compound	symmetry	case	experiment	theory	remark	result
CdI2-type VCl2	P-3m1	-	-	PBEsol	-	mean atomic volume 21.5 A^3/atom
δ-AuSn	P63/mmc	-	volume 22.35 Å³/atom (diffraction)	optB86b-vdW	-	mean atomic volume 23.2 A^3/atom
KYbW2O8	C2/c	-	-	HSE06+D3	-	spin moment of ytterbium 0.99 μ_B
stage-1 rubidium graphite	-	-	formation enthalpy -48.5 kJ/mol (from graphite and excess metal)	revTPSS	-	enthalpy of formation -0.04 eV atom⁻¹
CsTmCdTe3	Cmcm	on the r2SCAN+rVV10 structure	band gap 2.01 eV (orthorhombic)	HSE06	4f levels left out	calculated minimum direct band gap 2.27 eV
zircon (ZrSiO₄)	-	-	static permittivity 12 (zircon, ceramic, approximate value)	r²SCAN0	-	ε_s 11.5
cubic hafnium(IV) nitride	-	-	-	B3LYP	-	elastic stiffness coefficient c33 292 GPa; elastic stiffness coefficient c44 55.6 GPa; elastic stiffness coefficient c66 55.6 GPa
chalcopyrite cadmium tin arsenide	I4̄2d	-	a = 6.084, c = 11.916 Å (chalcopyrite)	LAK	-	unit-cell edge length a 6.271 Å; length of lattice vector c 12.268 Å